Calculated properties

Within DFT-r2SCAN, Ta substituting for Nb (7-fold site) in Nb3B4 (C2/m) (1 in 15) is found to have a mean density of states in a window of roughly ±0.4 eV centred on E_F of 0.285 states/eV per atom.
The (100) surface of In4GaAs5 (I-4) (14.2 Å film) was studied in HISS, where its theoretical minimum vertical band gap equals 1.478 eV. Measurements on In0.8Ga0.2As (alloy, zinc blende, F-43m) find a band gap of 0.55 eV (film, 77 K, photoluminescence).
The (100) surface of BaMg5Ga2 (Immm) (film thickness 11.2 Å) was studied in DFT (LDA), where its mean density of states in a window of roughly ±0.2 eV centred on E_F equals 0.549 states/eV per atom.
Within DFT-r2SCAN, the (100) surface of BaAuIn2Ge (I4mm) (film thickness 9.3 Å) is found to have a mean density of states in a window of roughly ±0.2 eV centred on E_F of 0.625 states/eV per atom.
Tl6AsPO8 (P3) was studied in B3LYP (remark: doubtful: it includes the strain energy of another functional's geometry), where its formation energy referenced to the P63 phases of Tl3PO4 and Tl3AsO4 equals 0.786 meV atom⁻¹.
Within DSH, SnGeSi2O8 (P-4) is found to have a theoretical width of the largest electronic gap close to E_F of 8.445 eV and a theoretical highest occupied to lowest unoccupied eigenvalue gap of 8.445 eV.
Within DFT-r2SCAN, a bismuth-on-sulfur substitution in Mg2CuInS4 (I-42m) (substituted fraction x = 1/16) is found to have a substitutional energy of 3.61 eV.
NaLi2Lu3Rh3Sb3 (Imm2) was studied in DFT-HSE06 (remark: doubtful: it includes the strain energy of another functional's geometry), where its formation energy referenced to the F-43m phases of LiLuRhSb and NaLuRhSb equals 5.333 meV atom⁻¹.
The (100) surface of CaMgPd (Pnma) (film thickness 14.5 Å) was studied in DFT-r2SCAN, where its surface energy σ equals 1.06 J/m2.
The (110) surface of TiRhCoSn (F-43m) (film thickness 6.5 Å) was studied in PBEsol+DMFT (remark: not the ground state), where its largest long-lived d-shell local moment in the paramagnetic state equals 0.388 Bohr magnetons, its largest unscreened (instantaneous) d-shell local moment equals 1.598 Bohr magnetons and its m*/m_band equals 1.416.
MgRh2In (P4/mmm) was studied in DFT-r2SCAN, where its unit-cell edge length a equals 4.436 Å and its lattice parameter c equals 3.169 Å.
Within DFT-r2SCAN, a copper-on-zinc substitution in Sc4Co3Zn (P4/mmm) (substituted fraction x = 1/4) is found to have a substitutional energy of 0.31 eV.
A neutral sulfur vacancy in a sheet of GeS (32 atoms per supercell) was studied in DFT-HSE06, where its out-of-plane distance between the outermost atoms equals 1.370 Å, its average outward relaxation of the first-neighbor shell around the defect equals -0.288 Å and its maximum change in position of a host atom equals 0.300 Å.
Within DFT-PBEsol, the (101) surface of Ti4PtZn (P4/mmm) (film thickness 8.9 Å) is found to have a WF of 3.29 eV.
Ti2Pt2Pd (P4/mbm) was studied in DFT-r2SCAN, where its volume equals 16.0 Å3/atom.
The (100) surface of Ag3AsS4 (Pmn2_1) (film thickness 7.7 Å) was studied in MS0, where its theoretical minimum vertical band gap equals 1.936 eV.
UMoN4 (P4/mmm) was studied in SevenNet-0 (machine-learned potential), where its volume equals 11.2 Å3/atom.
Within DFT-PBEsol, KRbCo4Se4 (Cmmm) is found to have a D_calc of 5.803 g/cc, an average distance from each atom to its closest neighbor of 2.522 Å, a unit-cell edge length a of 5.385 Å, a lattice parameter b of 13.34 Å, a lattice parameter c of 5.386 Å and an average distance from Rb to its 20 nearest neighbors of 3.647 Å.
Within optPBE-vdW, Al substituting for Zn in MnZnTi2O6 (R3) (1 in 4) (remark: doubtful: it includes the strain energy of another functional's geometry) is found to have a substitutional energy of -2.35 eV.
An indium-on-lead substitution in Zr5Pb3Sb (P6_3/mcm) (substituted fraction x = 1/12) was studied in DFT-HSE06, where its mean density of states in a window of roughly ±0.4 eV centred on E_F equals 0.395 states/eV per atom.
Neutral cadmium on the tellurium site in Cd2SeTe (P3m1) (36 atoms per supercell) was studied in RS-DDH, where its theoretical width of the largest electronic gap close to E_F equals 0.834 eV.
Within DFT-PBEsol, MnAl5 (P-62m) is found to have a B_0 of 120 GPa.
Within DFT-PBEsol, a (001) slab of DySe (≈12-Å-thick layer) is found to have a unit-cell edge length a of 4.072 Å, an average distance from each atom to its closest neighbor of 2.805 Å and an out-of-plane distance between the outermost atoms of 8.830 Å.
A neutral barium vacancy in BaZn2Al (R3m) (relative to the pure elements, supercell of 32 atoms) was studied in PET-MAD-S 1.6 (machine-learned potential), where its energy of formation equals 2.48 eV.